I₆MnNb (P3̄1m, no. 162) by DFT (PBE) → magnetization M 0.50 Bohr magnetons per atom
spinel CdCr2S4 (Fd-3m) by DFT-LDA → magnetization M 0.86 Bohr magnetons per atom; vs observed: saturation moment per atom 0.8571 μB